formula  symmetry  expt.  functional  formation enthalpy [eV/atom]
BaAl2S4  I422  -  r²SCAN+rVV10  -1.72
CsBeBr3  P63/mmc  -  r²SCAN+rVV10  -1.54
La2YbPd2  Cmmm  -  r2SCAN meta-GGA  -0.67
IrPtB  P-3m1  -  r²SCAN+D4  -0.18
RbAuBr4  P21/c  formation enthalpy = -497.5 kJ/mol, or -0.8594 eV/atom (isoperibol solution calorimetry)  r2SCAN meta-GGA  -0.88
TaNbS2Cl2  Pm  -  vdW-DF-cx  -1.32
BaAlGeF  P4/nmm  -  r²SCAN+rVV10  -1.93
Mg2Mo3C  P4132  -  DFT (PBEsol)  0.15
CsBaLaF6  I4mm  -  r2SCAN meta-GGA  -3.98
Rb2NaAs  Cmcm  -  HSE06 hybrid DFT  -0.35
Bi2InS4Cl  C2/m  -  r2SCAN meta-GGA  -0.68
ScMoB3  Cmcm  -  DFT (PBEsol)  -0.78